DFT results

Task: estimate the r2SCAN+rVV10 result for the (103) surface of GeS (space group P4/nmm) (ending in S over Ge, from the bulk band edges).
Answer: ionisation energy 4.70 eV
In the lab, GeS (orthorhombic (GeS-type, Pnma)) shows an ionisation energy of 5.7 eV (photoemission).

Task: estimate the r2SCAN with HSE06 band edges result for F on O's site in K4Na2Si6O15 (space group C2/c) (site 8f at 0.14 0.11 0.62).
Answer: (+1/-1) thermodynamic transition level above the valence band edge 4.99 eV and (+1/-1) thermodynamic transition level below the conduction band edge 1.00 eV